DFT results

According to DFT-PBEsol, Ba2Ge2OY2 in I4/mmm has a cell volume per atom of 26.6 Å³ per atom.
According to DFT-PBEsol, a two-dimensional (2D) nanosheet of ordered PtS0.5Se1.5 (remark: doubtful) has an ionization potential of 5.94 eV.
According to DFT-r2SCAN, the (11-20) surface of sodium lithium copper fluoride (NaLiCuF6) in P312 (5.0 Å film) has a mean distance to the closest neighbouring atom of 1.851 Å, a distance between the top and bottom atomic planes of the slab of 4.117 Å and a shortest interatomic distance of 1.737 Å.
According to DFT-r2SCAN, TiCuAu8 intermetallic in C2/m has a calculated density of 16.70 g cm⁻³, a mean distance to the closest neighbouring atom of 2.818 Å, a lattice parameter a of 9.103 Å, a lattice constant b of 4.008 Å, a c of 9.198 Å and a lattice angle β of the conventional cell of 91.07 deg.
At the DFT-r2SCAN level, Zn3HgSe2Te2 in Cm shows a Hg–neighbour distance averaged over the 4 closest atoms of 2.741 Å and a Zn–neighbour distance averaged over the 4 closest atoms of 2.562 Å.
According to DFT-HSE06, substitutional indium on the germanium site (next to 1 Ni, 3 Ru and 5 Ti) in titanium ruthenium nickel germanide (Ti2RuNiGe2) in Pmn21 (1 in 8) has a density of states within about 0.4 eV of the Fermi energy of 0.467 states/eV per atom.
According to DFT-r2SCAN, K2NaMnCl6 in I4/m has a largest atomic spin magnetic moment of 3.746 μ_B.
According to DFT-PBEsol, the (001) surface of Fe5Co6Al intermetallic in Immm (6.0 Å film) has a net spin moment of 1.89 μ_B/atom.
According to DFT-r2SCAN, a neutral vacancy on the lanthanum sublattice in GeLaPPd in P4/nmm (32-atom cell) has an average displacement of first-nearest-neighbor atoms away from the defect site of -0.002 Å and a maximum change in position of a host atom of 0.064 Å.
At the DFT-HSE06 level, substitutional arsenic on the oxygen site (next to 2 Ge and 1 Si) in ordered Ge0.5Si0.5O2 in Cmmm (1 in 32) shows a lattice parameter a of 6.209 Å, a lattice constant b of 6.248 Å, a c of 2.776 Å, a mean dopant–neighbour distance over the 3 closest atoms of 2.196 Å and a relative change in volume per atom of 5.697 %.
At the DFT-PBEsol level, substitutional germanium on the tin site in RuAgSn4 intermetallic in Fmmm (1 in 16) shows a density of states within about 0.4 eV of the Fermi energy of 0.376 states/eV per atom.
According to DFT-r2SCAN, Al substituting for Ga in alpha-AgGaO2 in R-3m (1 in 13) has a calculated maximum bandgap in the neighbourhood of the Fermi energy of 1.163 eV and a calculated electronic gap between occupied and empty levels of 1.163 eV. In experiments on undoped AgGaO2 (R-3m), the optical gap is 2.38 eV (optical onset).
According to r2SCAN+D3(BJ), substitutional antimony on the silicon site in O5SiTiZn in Cc (1 in 4) (remark: doubtful: it includes the strain energy of another functional's geometry) has a substitution energy of 6.79 eV.
At the MS1 level, strontium gold nitride (Sr4Au2N) in I4/mmm shows a density of states within about 0.2 eV of the Fermi energy of 0.473 states/eV per atom.
At the DFT (LDA) level, cubic perovskite BaNbO3 in Pm-3m (remark: doubtful) shows a density of states within about 0.4 eV of the Fermi energy of 0.284 states/eV per atom.
At the DFT-PBEsol level, substitutional antimony on the bismuth site in anti-K2NiF4-type Bi2Ca4O (1 in 10) shows a calculated maximum bandgap in the neighbourhood of the Fermi energy of 0.741 eV and a calculated electronic gap between occupied and empty levels of 0.741 eV.
According to DFT (LDA), a neutral vacancy on the fluorine sublattice in cesium mercury bismuth fluoride (CsHgBiF6) in P312 (27-atom cell) (remark: doubtful: differences from other cells or methods may come from unequal k-meshes, smearings or other settings) has a largest atomic spin magnetic moment of 0.534 μ_B.
At the DFT-r2SCAN level, substitutional cadmium on the palladium site (next to 3 Ni and 9 Pd) in Pd5Ni intermetallic in R32 (1 in 20) shows a density of states within about 0.4 eV of the Fermi energy of 1.133 states/eV per atom, a near-E_F spin polarization of -38.02 %, a total magnetic moment per cell of 8.955 μ_B and a largest atomic spin magnetic moment of 1.234 μ_B.
According to DFT-r2SCAN, ordered Rb0.2Na0.8I(010) surface in C2/m (9.3 Å film) has an ionization potential of 5.79 eV.
At the N12-SX level, CsHO7S2 in P-1 shows a calculated maximum bandgap in the neighbourhood of the Fermi energy of 7.646 eV and a calculated electronic gap between occupied and empty levels of 7.646 eV.
At the DFT-PBEsol level, the (001) surface of Hf6MnZn5 intermetallic in Immm (13.7 Å film) shows a γ_surf of 1.90 J m⁻².
At the r2SCAN+D4 level, ordered In0.4Ga0.6As0.2Sb0.8(010) surface in Imm2 (6.6 Å film) (remark: doubtful: the gap is so narrow that the bands may be crossed or inverted) shows a calculated minimum direct energy gap of 0.175 eV.
According to DFT-r2SCAN, substitutional arsenic on the germanium site in BaGe2PdSi in I4mm (1 in 10) has a density of states within about 0.4 eV of the Fermi energy of 0.340 states/eV per atom.
According to r2SCAN+SOC, the (10-10) surface of Pd2AgZn6 intermetallic in P-62m (12.8 Å film) has a WF of 4.63 eV.
At the DFT-PBEsol level, Ge3SiC in Cm shows a formation energy from the elements of 0.35 eV/atom.
At the r2SCAN+rVV10 level, substitutional antimony on the tellurium site (site 3 of 3) in ordered PtSe1.4Te0.6 in P1 (1 in 6) (remark: doubtful: it includes the strain energy of another functional's geometry) shows a substitution energy of -0.06 eV.
According to DFT-r2SCAN, the (010) surface of rubidium potassium sulfide (RbKS) in Pnma (9.9 Å film) has an EA of 1.02 eV.
According to DFT-PBEsol, substitutional rhodium on the iridium site in iridium aluminum fluoride (IrAlF6) in R-3 (1 in 4) has a substitution energy of -1.06 eV.
According to DFT-r2SCAN, the (11-20) surface of LaPbSbO6 in P312 (10.9 Å film) has an EA of 4.95 eV.
At the DFT-r2SCAN level, strontium iridium silicide (Sr2Ir2Si) in C2/c shows a cell volume per atom of 22.4 Å³ per atom.
At the DFT-r2SCAN level, substitutional zinc on the copper site in Pt7Cu intermetallic in Fm-3m (1 in 4) shows a lattice parameter a of 7.812 Å, a mean dopant–neighbour distance over the 12 closest atoms of 2.767 Å and a relative change in volume per atom of 0.263 %.
At the DFT-HSE06 level, neutral interstitial hydrogen in calcium niobium nitride (Ca2NbN3) in Cmc21 (36-atom cell, from the pure elements) (remark: doubtful: it includes the strain energy of another functional's geometry) shows a formation enthalpy of 1.56 eV.